At the GGA-PBEsol level, Ga₄SbAs₃ (space group P6₃mc) (on the lattice of Ga4SbP3) shows a second-order elastic constant C33 of 186.6 GPa, a second-order elastic constant C44 of 31.41 GPa, a ν (Hill average) of 0.314, a longitudinal wave speed cL in a polycrystal of 5.025 km/s, an aggregate shear-wave velocity VS of 2.615 km/s and a ΘD (elastic) of 311.1 K. According to WC, Rh₃NdB (space group Pm-3m) has a magnetic moment per atom of 0.50 μB/atom. Experiment gives it a saturation moment per atom of 0.46 μB (polycrystal, magnetization at 2 K in 120 kOe).